Our DFT code (PBEsol) run on Si: the Si(001) surface with 1 Ge and 3 H added, structure 0dba20 finished: E_rel (start = 0) = -0.32 eV
r2SCAN meta-GGA run on FeN (space group P6₃mc) finished: D_calc = 5.24 g/cm^3, cohesive energy (E_coh) = 4.85 eV atom⁻¹
r²SCAN+rVV10 run on SrN₂ (space group I4/mmm) finished: D_calc = 4.21 g/cm^3, E_hull (compound itself excluded from the hull) = -203 meV atom⁻¹, cohesive energy (E_coh) = 4.58 eV atom⁻¹, total density of states (TDOS) at E_F = 0.06 per eV per atom
r²SCAN+rVV10 run on LiNbO3-type PbZnO3 (space group R3c) finished: theoretical bandgap energy = 0.21 eV
VASP (PBEsol with hybrid band edges) run on Si with 39% Ge, doped with 10^19.33 cm⁻³ Ga, grown at 880 °C (remark: in holes, at the solubility limit) finished: log₁₀(doping limit/cm⁻³) = 20.05
VASP (PBEsol, Makov-Payne) run on fourfold vacancy beside Y in polar HfO2 at Δμ(O) = −3 eV finished: first-electron thermal trap depth below the CBM = 1.68 eV, optical trap depth of the first electron = 2.83 eV, effective correlation energy U = 0.305 eV
DFT (PBE) run on CaNbN₂ (space group R3̄m) finished: atomic volume = 12.2 Å^3/atom
RPBE run on Au/Ag(111) surface finished: lowest second-layer exchange energy = -0.07 eV, upward shift of OH from the scaling line = 0.09 eV, dissolution potential U_diss = 1.54 V
r2SCAN meta-GGA run on CuMoSe2F (space group P-6m2), (0001) surface finished: surface energy σ = 0.04 J/m2
r2SCAN meta-GGA run on maslovite (BiPtTe) finished: E_f = -0.36 eV atom⁻¹
r²SCAN+rVV10 run on Li₂PdCl₆ (space group P1̄) finished: theoretical minimum direct band gap = 1.56 eV
r2SCAN meta-GGA run on Pt₂O₃Cl₂ (space group I4₁) finished: magnetic moment = 0.00 μB per atom
r²SCAN+rVV10 run on SrPd3H (space group Pm-3m), (111) surface finished: surface energy σ = 0.87 J/m2
r²SCAN+rVV10 run on Au₃In(001) surface (space group Pmmn), a different cut finished: work function Φ = 4.67 eV
r²SCAN+U run on CrVO₅ (space group Cm) (remark: the magnetic order is undecided) finished: magnetic moment = 0.14 μB per atom
PET-OMat, on slabs that it relaxed and DFT didn't run on Cu2SO4 (space group Fddd), face: (0 1 0) finished: average surface energy of the equilibrium crystal shape from slabs relaxed only with a machine-learning potential = 0.13 J/m2, surface area contribution of the main facet family to the equilibrium morphology (slabs optimised with an ML potential alone) = 54 %, flatness of the equilibrium crystal shape from slabs relaxed only with a machine-learned interatomic potential = 1.32, Wulff shape elongation (slabs relaxed with an MLIP only) = 2.31, ECS sphericity from surface slabs optimised with an ML potential alone = 0.77, {010} facet fraction in the Wulff construction (MLIP-relaxed slabs, no DFT relaxation) = 41 %
r²SCAN+rVV10 run on Hg₂AsCl₂ (space group C2/m) finished: atomic volume = 25.4 Å^3/atom [measured: volume 25.18 Å³/atom (diffraction)]
DFT (PBE) run on Pt₂HgIn(101) surface (space group I4/mmm) finished: surface energy σ = 0.53 J/m2
RPBE run on orthorhombic CoP(011) surface finished: RPBE ΔE_ads(*C) = 3.20 eV, ΔE_CH₃* (RPBE) = 0.36 eV, energy of adsorption of C minus that of CH₃ using the Hammer–Hansen–Nørskov revised PBE (RPBE) functional = 2.83 eV
Our DFT code (PBEsol) run on AlN: AlN with 1 C, 2 Sc and 1 H added, and 2 Al and 1 N removed, in charge state +1, structure 9b79d7 finished: E_rel (start = 0) = -0.02 eV
DFT (PBEsol) run on SH on Si(111) finished: energy of grafting = -0.485 eV per site
Our DFT code (PBE) run on NbN/AlN/GaN stack at +0% strain with a 10-ML-thick barrier and In in monolayer 2 of the channel (remark: planes in order from the GaN) finished: sheet electron density = 29.1 10¹²/cm², mean barrier height ⟨Φ_B⟩ = 1.60 eV, buckling height of the least buckled nitride plane = 0.57 Å, depth of the electron gas = 3.76 Å, subband splitting ΔE = 0.845 eV
r²SCAN+rVV10 run on BaCuP (space group P6₃/mmc) finished: D_calc = 5.58 g/cm^3, E_hull (compound itself excluded from the hull) = -56 meV atom⁻¹, cohesive energy (E_coh) = 4.20 eV atom⁻¹, total density of states (TDOS) at E_F = 0.11 per eV per atom
r2SCAN meta-GGA run on KAuF6 (space group R-3) finished: r2SCAN high-frequency relative permittivity = 2.52